compound & symmetry & case & functional & remark & result & experimental value \\
\hline
MgO & - & at 5 GPa & DFT-PBE & - & total (electronic + ionic) dielectric constant 9.9 & MgO (Fm-3m) at ambient pressure: static permittivity 9.8 (bulk) \\
orthorhombic Ba$_2$ZrTiO$_6$ & Amm2 & -1% biaxial strain in the (100) plane & RPBE & - & calculated band gap E$_g$ 2.76 eV & unstrained Ba2ZrTiO6 (alloy, Pm-3m): band gap 3.3 eV (diffuse reflectance) \\
monoclinic ScCu$_2$InO$_4$ & C2/m & -2.25% biaxial strain in the (001) plane & DFT-PBEsol & - & distance from O to its farthest first-shell neighbor 1.804 Å; lattice strain Δd/d$_0$ of the (001) planes 2.565 % & - \\
Y6InAlN8 & C2/m & +1.5% uniaxial strain along [100] & PET-OMAD-S (machine-learned potential) & without LO-TO splitting & highest Γ-point phonon frequency 596 cm⁻¹ & - \\
tetragonal AgCuIn$_4$ & I422 & - & PBE+D3 & - & density of states within about 0.2 eV of the Fermi energy 0.383 states/eV per atom & - \\
ZrNbPt2 & Amm2 & - & DFT-r2SCAN & - & density of states within about 0.2 eV of the Fermi energy 0.533 states/eV per atom; Fermi velocity averaged over the Fermi surface 3.998 10⁵ m/s & - \\
monoclinic VNbO$_4$ & P2$_1$ & +1% uniaxial strain along [100] & DFT-PBEsol & - & cell length a 5.582 Å; b lattice parameter 4.670 Å; unit-cell edge length c 5.558 Å; density ρ 5.311 g/cm^3; average nearest-neighbor distance ⟨d$_{NN}$⟩ 1.978 Å; min. Nb–1NN distance 1.983 Å & - \\
Hf3ZrO8 & P1 & - & DFT-PBE & - & orientationally averaged effective hole mass (harmonic average) 1.919 m₀; polycrystalline shear modulus in the Voigt-Reuss-Hill approximation 102.2 GPa; Young's modulus E in the Hill approximation 260.6 GPa; Poisson's ratio (Voigt–Reuss–Hill average) 0.275; polycrystalline longitudinal sound velocity 6.011 km s⁻¹ & - \\
VSn$_2$PtS$_8$ & - & free-standing 2D crystal, -1.6% biaxial strain in its plane & DFT-HSE06 & - & maximum site-projected spin moment 1.053 μ_B & - \\
orthorhombic TiGeO$_4$ & Pmn2$_1$ & - & DFT-PBE & - & conduction-band effective mass 0.58 m₀ & - \\
vacancy-ordered double perovskite Cs$_2$PtI$_6$ & - & on the lattice of Rb2PtI6 & DFT-PBE & doubtful & orientationally averaged effective hole mass (harmonic average) 0.891 m₀ & - \\
CsCl-type LiAg & Pm-3m & - & WC & - & V/N 15.0 Å^3/atom & volume 15.90 Å³/atom (diffraction) \\